Computed values

SiC7 (P-43m, No. 215); DFT (PBE); density 3.368 g/cm³; mean distance to the nearest neighbour 1.634 Å; lattice constant a 3.810 Å; mean distance from the C site to its 4 nearest neighbours 1.637 Å
Au2CoGaF7 (Imma); PBE+U; energy of formation -1.84 eV/atom
B3P2As (Cmc21); GFN1-xTB (tight binding); longitudinal speed of sound in a polycrystal 9.450 km/s; transverse speed of sound in a polycrystal 5.962 km/s; elastic Debye temperature 845.3 K
Ti3Ag (Pm-3n); DFT (r2SCAN); density 6.218 g/cm³; mean distance to the nearest neighbour 2.636 Å; lattice constant a 5.121 Å; mean distance from the Ag site to its 12 nearest neighbours 2.863 Å
ZrCoBi (F-43m), +1.5% uniaxial strain along [110], other dimensions held; PET-OMAD-S (machine-learned potential) (remark: without LO-TO splitting); top optical phonon 215 cm-1
AsGaSe2Te (R3m, No. 160); PBEsol+D3(BJ); density of states within about 0.2 eV of the Fermi level 0.219 states/eV per atom
BeSe (F-43m, No. 216), at the lattice parameters of BeS; PET-OMAD-S (machine-learned potential); bulk modulus 150 GPa; vs measured: unstrained BeSe (zinc blende (B3), F-43m): bulk modulus 92.2 GPa (powder, 300 K)
PbGe3 (P3m1, No. 156); PET-OMat-S (machine-learned potential); elastic constant C44 21.00 GPa
In2Ga3N5 (C2, No. 5); PBE+D3; volume 13.3 Å³/atom
HfSnTe2Se2 (C2), +1.5% uniaxial strain along [100]; hybrid DFT (HSE06); computed smallest direct gap 1.040 eV
fluorite TiO2 (Fm-3m); DFT (PBE); density 4.718 g/cm³; mean distance to the nearest neighbour 2.090 Å; lattice constant a 4.827 Å; mean distance from the Ti site to its 8 nearest neighbours 2.090 Å; vs measured: TiO2 (rutile, P42/mnm): density 4245 kg/m³ (calculated from lattice parameters)
HfTiC2 (Cm, No. 8); PET-OMAD-S (machine-learned potential); energy of formation -0.92 eV/atom